First-principles data

formula, space group, method, result, observed
Ba2SbO2SI, P21/m, r2SCAN+rVV10, electron mass (along b) 0.68 m_e; electron mass (along c) 0.89 m_e; electron mass (normal to the bc plane) 42 m_e, -
V3Fe3Al2, R3m, r²SCAN, nearest neighbours (Fe–Al) 2.43 Å; nearest neighbours (V–Fe) 2.45 Å; nearest neighbours (V–V) 2.52 Å, -
Ti6CoNi5, C2/m, r²SCAN, formation energy -0.36 eV/atom, -
rhombohedral LaGaO3, R-3c, r²SCAN, quadrupole coupling size (Ga) 2.79 MHz; highest NQR line (Ga) 1.40 MHz; field gradient Vzz (O) 5.39 ×10²¹ V/m²; field gradient's asymmetry (O) 0.21; quadrupole coupling size (O) 3.34 MHz; highest NQR line (O) 0.993 MHz, "LaGaO3 (Pnma): quadrupole coupling 2 MHz (for Ga, for ⁶⁹Ga, by solid-state NMR, on a powder)"
CsRb2Au3Sb2, R-3m, r2SCAN+rVV10 shifted to the HSE06 gap, computed onset above band gap 0.19 eV; onset of direct absorption at 10 per μm 2.24 eV; direct absorption at 589 nm 5.4 per μm; efficiency of an ideal solar cell 0.5 μm thick by direct absorption 24.2 %, -
Rb2SrUSe4, P2/m, r2SCAN+rVV10, mean Bader basin volume (Rb) 29.2 Å³; mean Bader basin volume (Sr) 19.4 Å³; mean Bader basin volume (U) 21.6 Å³; mean Bader basin volume (Se) 40.4 Å³, -
YAg3Sc2Te6, C2/m, r2SCAN+rVV10, mean Bader charge (Ag) 0.32 e; mean Bader charge (Y) 1.84 e; mean Bader charge (Sc) 1.69 e; mean Bader charge (Te) -1.03 e, -
Li3SbO3, I-43m, r2SCAN shifted to the HSE06 gap, refractive index at long wavelengths 2.02; electronic permittivity 4.09; refractive index at 589 nm 2.11; Abbe number 15; onset of direct absorption at 1 per μm 4.09 eV; computed onset above band gap 0.14 eV, -
Cu2Nb8O21, C2/m, HSE, computed band gap 2.11 eV, "band gap 1.65 eV (powder, UV-vis diffuse reflectance)"
PbSnTe2, R3m, r2SCAN+rVV10, "electrons per atom (filled shells, Pb 6s) 1.9; band centre from the valence band top (filled shells, Pb 6s) -8.25 eV; electrons per atom (filled shells, Pb 6p) 1.9; electrons per atom (filled shells, Sn 5s) 1.9; band centre from the valence band top (filled shells, Sn 5s) -6.23 eV; electrons per atom (filled shells, Sn 5p) 2.0", -
RuRhInSn, Pmmm, r²SCAN, reflectance (450 nm) 43 %; reflectance (550 nm) 49 %; reflectance (633 nm) 50 %; reflectance (650 nm) 50 %, -
KNiSnS3, P21/m, r²SCAN, states at Fermi level with spin-orbit coupling 0.14 per eV per atom, -